DFT results

We ran TM on the (110) surface of Nb1 Sb1 Ti2 [P4/mmm] (7.3 Å film) and found that its density of states within about 0.2 eV of the Fermi level is 1.212 states/eV per atom.
We ran MACE-MPA-0 (machine-learned potential) on Ge_Mn in Cu3Au-type MnPt3 (1 in 8) and found that its substitution energy is 0.60 eV.
We ran vdW-DF3-opt2 on the (110) surface of Ge1 Hf2 Nb1 [P4/mmm] (7.4 Å film) and found that its work function is 4.56 eV.
We ran PBEsol on the (10-11) surface of Co7Pt6 [R-3m] (4.0 Å film) and found that its surface energy is 2.19 J/m2.
When neutral Va_Ni in Co1 Fe1 Ni1 Pd1 [P4mm] (32-atom cell, from the pure elements) is calculated with PBEsol, the defect formation energy is 1.98 eV.
We ran LDA on the (0001) surface of VRh3 [P63/mmc] (10.7 Å film) (remark: doubtful: it includes the strain energy of another functional's geometry) and found that its surface energy is 2.94 J/m2.
We ran HSE06 on Ga_Si in SiO2 (silicon(IV) oxide) [Pnnm] (1 in 16) and found that its lattice constant a is 5.085 Å, its lattice constant b is 8.836 Å, its lattice constant c is 8.761 Å, its mean distance from the doped site to its 4 nearest neighbours is 1.817 Å and its change in volume per atom is 1.444 %.
When neutral Va_Sr in Ir1 Si1 Sr1 [P4/nmm] (24-atom cell, from the pure elements) is calculated with optB88-vdW, the defect formation energy is 2.42 eV.
We ran rev-vdW-DF2 on CdCl2-type anhydrous magnesium chloride and found that its volume is 22.4 Å³/atom. In experiments on MgCl2 (R-3m), the volume is 21.88 Å³/atom (diffraction).
We ran HSE06 on LaLuNb2O8 [P2] and found that its theoretical widest gap near the Fermi level is 4.941 eV and its theoretical gap between filled and empty levels is 4.941 eV.
We ran HSE06 on the (010) surface of Lu1 O4 Y1 [Cm] (3.6 Å film) and found that its theoretical band gap is 4.02 eV.
When the (100) surface of Ag2 Ba1 Bi2 [P4/nmm] (4.9 Å film) is calculated with HSE06, the work function is 3.42 eV.
We ran LDA on Br2 Cd1 F1 Tl1 [P21/m] and found that its mean electron mass is 0.49 m_e.
When YPdAuZn5 [C2/m] is calculated with PBEsol, the mean distance from Au to its 7 nearest neighbours is 2.633 Å and the mean distance from Pd to its 7 nearest neighbours is 2.580 Å.
When Ni1 O5 Ti2 [Cmcm] is calculated with SevenNet-l3i5 (machine-learned potential), the bulk modulus is 162 GPa.
We ran r2SCAN+rVV10 on Cl6 Cs1 In1 V1 [P312] (remark: not the ground state) and found that its volume is 31.4 Å³/atom.